Benchmark for NbN (Fm-3m)

Band gap
- calculated, PBE: 0.00 eV
- calculated, r2SCAN: 0.00 eV
- calculated, PBEsol: 0.00 eV
- calculated, LDA (VWN): 0.00 eV
- calculated, HSE06: 0.00 eV
- calculated, LDA: 0.00 eV
- calculated, r2SCAN+SOC: 0.00 eV
- calculated, RPBE: 0.00 eV
- calculated, HSEsol: 0.00 eV
- calculated, revPBE: 0.00 eV
- calculated, AM05: 0.00 eV
- calculated, PW91+SOC: 0.00 eV
- calculated, TM: 0.00 eV
- calculated, MS2: 0.00 eV
- expt.: 0 eV (a metal, no gap)

Volume
- calculated, SevenNet-0 (machine-learned potential): 11.03 Å³/atom
- calculated, WC: 10.49 Å³/atom
- calculated, HSE06+D3: 10.19 Å³/atom
- calculated, PET-OMat-S (machine-learned potential): 11.05 Å³/atom
- calculated, vdW-DF-C09: 10.65 Å³/atom
- calculated, B3LYP: 10.89 Å³/atom
- calculated, r2SCAN: 10.73 Å³/atom
- calculated, OFR2: 10.65 Å³/atom
- calculated, PBE0: 10.5 Å³/atom
- calculated, HSEsol: 10.33 Å³/atom
- calculated, LDA: 10.34 Å³/atom
- calculated, SevenNet-l3i5 (machine-learned potential): 11.04 Å³/atom
- calculated, RPBE: 10.94 Å³/atom
- calculated, PBE: 10.8 Å³/atom
- expt.: 10.50 Å³/atom (diffraction)

Debye temperature
- calculated, LDA: 626.7 K
- calculated, AM05: 611.5 K
- calculated, BLYP: 544.9 K
- calculated, vdW-DF-cx: 604.7 K
- calculated, PBE: 600.4 K
- calculated, PW91: 585 K
- calculated, PET-MAD-S 1.6 (machine-learned potential): 456.6 K
- calculated, r2SCAN: 594.1 K
- calculated, HSE06: 630.1 K
- calculated, PBEsol: 612.7 K
- calculated, PBE+SOC: 576.7 K
- calculated, r2SCAN+SOC: 593.9 K
- calculated, WC: 602.8 K
- calculated, rev-vdW-DF2: 593.2 K
- expt.: 363 K (calorimetric, heat capacity)

Bulk modulus
- calculated, PW91: 308.9 GPa
- calculated, r2SCAN0: 354 GPa
- calculated, LDA: 351.9 GPa
- calculated, rVV10: 292 GPa
- calculated, LAK: 302 GPa
- calculated, RPBE: 295 GPa
- calculated, HSE06: 346 GPa
- calculated, AM05: 335.3 GPa
- calculated, r2SCAN+D4: 330 GPa
- calculated, revTPSS: 324 GPa
- calculated, PBEsol: 335.9 GPa
- calculated, HSE06+D3: 372 GPa
- calculated, PBE0: 348 GPa
- calculated, r2SCAN: 325.1 GPa
- expt.: 292 GPa (single crystal, from measured single-crystal elastic constants)
- expt.: 348 GPa

Density
- calculated, PBEsol: 8.464 g/cm³
- calculated, r2SCAN: 8.27 g/cm³
- calculated, PBE: 8.23 g/cm³
- calculated, LDA: 8.583 g/cm³
- calculated, r2SCAN+rVV10: 8.32 g/cm³
- expt.: 8.43 g/cm³ (B1 (NaCl))
- expt.: 8.4 g/cm³ (NaCl type)
- expt.: 8.47 g/cm³ (fcc)

Lattice constant a
- calculated, r2SCAN+rVV10: 4.403 Å
- calculated, BEEF-vdW: 4.429 Å
- calculated, PBE0: 4.38 Å
- calculated, AM05: 4.373 Å
- calculated, revPBE+D3: 4.365 Å
- calculated, HSE06: 4.379 Å
- calculated, r2SCAN: 4.411 Å
- calculated, vdW-DF2: 4.52 Å
- calculated, PBE: 4.419 Å
- calculated, r2SCAN-L: 4.42 Å
- calculated, HSE06+D3: 4.336 Å
- calculated, PBEsol: 4.378 Å
- calculated, LDA: 4.357 Å
- calculated, OFR2: 4.401 Å
- expt.: 4.37 Å (NaCl type)
- expt.: 4.392 Å (NaCl type)

Young's modulus
- calculated, LDA: 380 GPa
- calculated, MACE-MPA-0 (machine-learned potential): 179.8 GPa
- calculated, OFR2: 344 GPa
- calculated, PBE: 330.7 GPa
- calculated, revPBE: 318.3 GPa
- calculated, RPBE: 316.1 GPa
- calculated, r2SCAN: 347 GPa
- calculated, HSE06: 381.5 GPa
- calculated, PET-MAD-S 1.6 (machine-learned potential): 203.2 GPa
- calculated, optB88-vdW: 333 GPa
- calculated, PET-OMAD-S (machine-learned potential): 433.8 GPa
- calculated, optB86b-vdW: 350 GPa
- calculated, r2SCAN+rVV10: 354 GPa
- calculated, PBEsol: 361.7 GPa
- expt.: 400 GPa (sound velocity)
- expt.: 360 GPa (cubic, 298 K)

Poisson's ratio
- calculated, r2SCANh: 0.321
- calculated, rev-vdW-DF2: 0.318
- calculated, WC: 0.322
- calculated, SCAN: 0.319
- calculated, LDA: 0.316
- calculated, r2SCAN: 0.323
- calculated, vdW-DF3-opt2: 0.318
- calculated, PET-OMAD-S (machine-learned potential): 0.294
- calculated, vdW-DF2: 0.331
- calculated, AM05: 0.32
- calculated, PBEsol: 0.321
- calculated, HSE06+D3: 0.301
- calculated, PBE: 0.314
- calculated, SevenNet-l3i5 (machine-learned potential): 0.422
- expt.: 0.26 (sound velocity)